Computed values

Within mTASK, rhombohedral tungsten disulfide (+2.4% shear, axes [11-20] and [1-100]) is found to have a computed direct band gap of 2.154 eV. Experimentally, unstrained WS2 (3R, R3m) has a smallest direct gap of 2.06 eV (77 K, A exciton transition energy, exciton binding not added). Within HSE06+D3(BJ), mercurous iodide (space group I4/mmm) is found to have a computed direct band gap of 2.513 eV. RbIn2TlSe4 (space group P-6m2) (+2% biaxial strain parallel to (10-10), zero out-of-plane strain) was studied in DSH+SOC, where its computed direct band gap equals 1.762 eV. Bi12SnO20 (space group I23) (-3.6% uniaxial strain along [111]) was studied in HISS, where its computed direct band gap equals 4.588 eV, its strain energy per atom equals 4.842 meV per atom and its uniaxial stress (+ tensile, − compressive) equals -2.686 GPa. Within DD-r2SCANH, Fr2ZnCdI6 (space group P-3m1) is found to have a computed direct band gap of 4.064 eV. Within evGW0@PBEsol, GaAl3N4 (space group P-4m2) ((100) in-plane biaxial strain of -1%) is found to have a computed direct band gap of 4.827 eV. When Al0.75Ga0.25N (alloy, wurtzite, P63mc) is measured, the band gap is 5.25 eV (film, 300 K, deep-UV photoluminescence). KBa2O6I (space group Fm-3m) was studied in DD-RSH-CAM, where its computed direct band gap equals 7.199 eV. Within DD-r2SCANH+SOC, chalcopyrite zinc tin phosphide is found to have a computed direct band gap of 1.695 eV. Experimentally, it has a band gap of 1.45 eV (298 K). ZrSnO4 (space group I-4m2) (+0.8% biaxial strain in the (001) plane) was studied in HSE06, where its computed direct band gap equals 5.202 eV. zirconium titanate (space group Pc) was studied in PBEsol, where its computed direct band gap equals 2.972 eV. When ZrTiO4 (alloy, Pbcn) is measured, the band gap is 3.65 eV (diffuse reflectance at room temperature). BaPbBO3Br (space group P3) ((0001) in-plane biaxial strain of -1.2%) was studied in LDA, where its computed direct band gap equals 3.890 eV. Within r2SCAN+D3(BJ)-ATM, YCuOTe (space group P4/nmm) is found to have a computed direct band gap of 2.272 eV. Within LDA, Ga3BN2P2 (space group P-4m2) is found to have a computed direct band gap of 0.304 eV. InAl3P4 (space group Pmm2) was studied in HISS, where its computed direct band gap equals 2.500 eV. Within HISS, Ba3NAs (space group P6_3/mmc) is found to have a computed direct band gap of 1.790 eV and a directional harmonic mean hole mass ⟨1/mh*⟩⁻¹ of 0.308 m_0. Within AK13, Cu2CdSiS3Se (space group Cm) is found to have a computed direct band gap of 1.814 eV. Within PBEsol, strontium titanate (space group P2_1/m) is found to have a computed direct band gap of 4.098 eV. When SrTiO3 (perovskite, Pm-3m) is measured, the smallest direct gap is 3.75 eV (ellipsometry). Be3MgSeTe3 (space group R3m) was studied in RS-DDH, where its computed direct band gap equals 2.605 eV. Al2AsSb (space group P-4m2) ((001) in-plane biaxial strain of +2.4%) was studied in HSE06, where its computed direct band gap equals 1.229 eV, its strain energy per atom equals 9.132 meV per atom and its mean in-plane stress (negative in compression) equals 2.306 GPa. Cd2Zn4S5Se (space group R3m) was studied in HSE06, where its computed direct band gap equals 2.338 eV. Cs5AuO2Te (space group P4/mmm) was studied in optB88-vdW, where its computed direct band gap equals 0.953 eV. Within HSE06, PbN3Cl (space group P21/m) (+1.6% uniaxial strain along [001]) is found to have a computed direct band gap of 3.849 eV. TiAuGa (space group F-43m) (in the HfAuGa lattice) was studied in HSE06, where its computed direct band gap equals 1.240 eV. Au2BrI (space group P-42_1m) was studied in HSE06+D3(BJ), where its computed direct band gap equals 2.696 eV. In2Al3P2Sb3 (space group R3m) (pressurized to 0.5 GPa) was studied in r²SCAN, where its computed direct band gap equals 0.232 eV. In2GaAl2Sb5 (space group R3m) was studied in r²SCAN, where its computed direct band gap equals 0.242 eV. strontium pyrotantalate (space group Cmcm) (+3.38% shear, axes [100] and [001]) was studied in HSE06, where its computed direct band gap equals 4.390 eV. In experiments on unstrained Sr2Ta2O7 (Cmcm), the band gap is 4.5 eV. Within HSE06, palladinite (palladium oxide) ([001] axis strained by +3%, remaining dimensions unchanged) is found to have a computed direct band gap of 0.819 eV, a strain energy per atom of 12.58 meV per atom and a uniaxial stress (+ tensile, − compressive) of 10.72 GPa. In experiments on unstrained PdO (P42/mmc), the optical gap is 0.6 eV (298 K, diffuse reflectance). Fr2TlInCl6 (space group Fm-3m) was studied in PBE0-1/3, where its computed direct band gap equals 5.607 eV. HgGaCl4 (space group P-1) was studied in HSE06+D3(BJ), where its computed direct band gap equals 4.107 eV. thortveitite (scandium disilicate) ((100) in-plane biaxial strain of -1.5%) was studied in r2SCAN+D3(BJ)-ATM, where its computed direct band gap equals 5.313 eV. Rh2O3(II)-type gallium oxide was studied in HSE06, where its computed direct band gap equals 4.487 eV. Experiment gives Ga2O3 (β, C2/m) a smallest direct gap of 4.9 eV (ARPES).